| compound | space group | system | functional | formation energy [eV/atom] | expt. |
|---|---|---|---|---|---|
| lutetium manganese antimonide LuMnSb | R3m | - | r2SCAN | -0.29 | - |
| MgZrTc4 intermetallic | F-43m | - | r2SCAN | -0.14 | - |
| BaZr(PO4)2 | P-3m1 | - | r2SCAN+rVV10 | -3.11 | - |
| ZnCrF6 | R-3 | - | r2SCAN+U | -2.64 | - |
| K2GeBr6 | Fm-3m | - | r2SCAN | -1.21 | - |
| CaMgAg4 intermetallic | Cmmm | - | r2SCAN | -0.20 | - |
| LiAl(CN2)2 | C2/m | - | LDA | -0.72 | - |
| sodium tantalum oxide NaTaO3 | R3c | - | r2SCAN | -2.90 | NaTaO3 (orthorhombic perovskite, Pnma): formation enthalpy = -1378 kJ/mol (powder, 298 K, oxide melt solution calorimetry with thermochemical cycle) |
| vanadium oxide V2O5 | Cmcm | - | r2SCAN+rVV10 | -2.36 | V2O5 (Pmmn): formation enthalpy = -1552.4 kJ/mol |
| MoSi2O7 | C2 | - | r2SCAN | -2.58 | - |
| PbHg2Br3Cl3 | R3 | - | r2SCAN+rVV10 | -0.84 | - |
| cubic antiperovskite Na3OI | - | - | r2SCAN+rVV10 | -1.44 | - |
| Ba4(O2)Br6 | Cmc2_1 | - | r2SCAN+rVV10 | -2.44 | - |
| ZrVO3(PO4) | P2_1/c | - | r2SCAN | -2.87 | - |
| HAsO2 | P21 | - | r2SCAN+D4 | -1.19 | - |
| Ba2HfO4 | I4/mmm | - | HSE06 | -3.23 | - |
| La4O4Se3 | Amm2 | - | r2SCAN | -3.13 | - |
| BaTeS2 | P-42_1m | - | r2SCAN+rVV10 | -1.31 | - |
| Li3Pd3InGa2Ge3 | Pbam | - | r2SCAN | -0.43 | - |
| NaBe2(BO3)F2 | R32 | - | r2SCAN | -2.97 | - |
| half-Heusler LuNiBi | F-43m | - | r2SCAN | -0.69 | - |
| Mo2ReAlSi5 | I4mm | - | r2SCAN | -0.48 | - |
| NdPtAsO | Pmmn | - | r2SCAN+rVV10 | -1.98 | - |
| Ba3Ag2Ge2Te | R-3m | - | r2SCAN | -0.84 | - |
| zirconium tin oxide ZrSnO4 | Pca2_1 | - | r2SCAN | -2.77 | - |
| Ba5Nd6O5(BO3)6 | R3m | - | r2SCAN | -3.22 | - |
| SeO2 | P2_12_12_1 | - | r2SCAN | -0.68 | SeO2 (P42/mbc): formation enthalpy = -230 kJ/mol (298 K) |
| barium gold arsenide BaAu2As4 | I4/mmm | without spin polarization | r2SCAN | -0.33 | - |
| Ge(NH2)2 | Cmc2_1 | - | r2SCAN | -0.22 | - |
| ScPt intermetallic | Cmcm | - | r2SCAN | -1.32 | ScPt (phase not stated): formation enthalpy = -209.6 kJ/mol (298 K, high temperature calorimetry) |
| InGeF6 | R-3 | - | r2SCAN+rVV10 | -2.58 | - |
| KOH | P2_1/c | - | r2SCAN | -1.44 | KOH (P21/m): formation enthalpy = -427 kJ/mol, or -1.48 eV/atom (298 K) |